With LDA, we obtain for a neutral Sn vacancy in Ta3Sn (Pm-3n) (32-atom cell) (remark: doubtful: the average over energy may be far from the value at the Fermi level itself, and can even change the other way) a density of states within about 0.4 eV of the Fermi level of 1.045 states/eV per atom.
Calculations on a thin (110)-oriented layer of Ni-Fe compound NiFe (thickness ≈ 9 Å, indexed as {100} in the underlying cubic cell, Ru substituted for the outermost Fe) with LDA yield a net magnetic moment of 0.94 μB per atom.
With LDA, we obtain for a (100) slab of indium aluminum antimonide (In2AlSb3) (I-4m2, tetragonal) (slab thickness = 6.9 Å) (remark: doubtful: it includes the strain energy of another functional's geometry) a surface energy of 0.62 J/m².
Calculations on a (100) slab of hafnium vanadium oxide (HfVO4) (Cmmm, orthorhombic) (slab thickness = 9.8 Å) with PBEsol yield a mean distance to the nearest neighbour of 1.902 Å, a distance between the film's outermost nuclei of 9.156 Å and a shortest distance between two atoms of 1.799 Å.
When NaTaO3 (Pm-3m) is measured, the volume is 12.15 Å³/atom (diffraction). With MACE-MPA-0 (machine-learned potential), we obtain for cubic NaTaO3 (Pm-3m) a volume of 12.6 Å³ per atom.
Calculations on the (10-10) surface of Be2GaTi3 (P-3m1) (11.0 Å film) with r2SCAN yield a work function of 3.56 eV.
With PET-OMAD-S (machine-learned potential), we obtain for neutral C in an interstitial position (C(i)) in B1 HfN (N-rich environment, 32 atoms per supercell) a formation energy of 4.50 eV.
Calculations on an Ag atom occupying a Pt lattice site (Ag(Pt)) in palladium platinum silicide (PdPtSi2) (P2_1/m, monoclinic) (with 25% silver) with PBEsol yield a lattice constant a of 5.585 Å, a lattice constant b of 3.536 Å, a lattice constant c of 6.040 Å, a mean distance from the doped site to its 10 nearest neighbours of 2.694 Å and a change in volume per atom of 1.264 %.
With PBEsol, we obtain for CdSeTeZn (R3m, rhombohedral) (remark: doubtful: the cell and its end members may not have kept one structure) an energy of mixing from CdZnSe2 and CdZnTe2 in the R3m structure of -11.05 meV/atom.
With HSE06, we obtain for a (010) slab of Cd5Se2Te3 (Cm, monoclinic) (slab thickness = 9.1 Å) a computed smallest direct gap of 2.127 eV.
Calculations on a thin (001)-oriented layer of iridium germanide (IrGe) (thickness of about 9 Å, with substitution of the outermost Ge by Pb) with rSCAN yield a density of states within about 0.2 eV of the Fermi level of 0.558 states/eV per atom.
With HSE06@PBE, we obtain for yttrium tantalum niobium oxide (Y2TaNbO8) (C2, monoclinic) a computed band gap of 5.64 eV.
With rVV10, we obtain for a S atom occupying a Br lattice site (S(Br)) (site 1 of 2) in Br3Cl3Ru2 (Amm2, orthorhombic) (with 8.33% sulfur) a lattice constant a of 5.814 Å, a lattice constant b of 10.76 Å, a lattice constant c of 6.240 Å, a mean distance from the doped site to its 2 nearest neighbours of 2.227 Å and a change in volume per atom of -0.907 %.
With r2SCAN, we obtain for a (110) slab of BO4Sb (I4_1/amd, tetragonal) (slab thickness = 8.9 Å) a surface energy of 1.37 J/m².
With PBEsol, we obtain for a (110) slab of cobalt nickel silicide (CoNiSi2) (Pmm2, orthorhombic) (slab thickness = 8.6 Å) a mean distance to the nearest neighbour of 2.287 Å, a distance between the film's outermost nuclei of 6.635 Å and a shortest distance between two atoms of 2.224 Å.
With BLYP, we obtain for a (110) slab of Fe-Co-Ni compound Fe2CoNi (P4/mmm, tetragonal) (slab thickness = 6.1 Å) a largest spin moment on one atom of 2.853 μB.
With PET-OMAD-S (machine-learned potential), we obtain for As2Ga4InP3 (Cm, monoclinic) a formation energy of -0.32 eV per atom.
With PBE, we obtain for a (11-20) slab of Ni-Cu-Al compound NiCu2Al (P3m1, trigonal) (slab thickness = 4.0 Å) a surface energy of 1.55 J/m².
With PBE, we obtain for Pb2S2SeSn (Cm, monoclinic) (remark: doubtful) a hole mass (harmonic mean over directions) of 0.204 m_e.
In the lab, AlAs (F-43m) shows a shear modulus of 44 GPa, a Young's modulus of 116 GPa, a C11 of 120.5 GPa (cubic, 298 K), a C12 of 57 GPa, a C44 of 57.2 GPa (zinc blende, 300 K) and a Poisson's ratio of 0.26 (zincblende). With PBE, we obtain for zincblende AlAs a shear modulus (Hill average) of 39.80 GPa, a Young's modulus (Hill average) of 99.76 GPa, an elastic constant C11 of 103.9 GPa, an elastic constant C12 of 49.10 GPa, an elastic constant C44 of 51.15 GPa and a Poisson's ratio (Hill average) of 0.253.
Calculations on A15 Nb3Sb with PBEsol yield a density of states within about 0.4 eV of the Fermi level of 0.735 states/eV per atom, a shear modulus (Hill average) of 89.26 GPa, a Young's modulus (Hill average) of 231.1 GPa, an elastic constant C11 of 335.9 GPa, an elastic constant C12 of 113.2 GPa and an elastic constant C44 of 76.95 GPa.
Calculations on the (0001) surface of FeRu3 (P63/mmc) (10.4 Å film) with LDA (remark: doubtful) yield a work function of 5.34 eV.
Calculations on the (110) surface of TaNbC2 (P4/mmm) (8.9 Å film) with LDA yield a surface energy of 1.92 J/m².
Calculations on a thin (10-10)-oriented layer of Ti (thickness of about 11 Å, with substitution of the outermost Ti by Ta) with PBE yield a mean distance to the nearest neighbour of 2.625 Å, a height between the outermost atoms of 8.932 Å and a distance from a replaced site to the nearest atom of the rest of the film of 2.561 Å.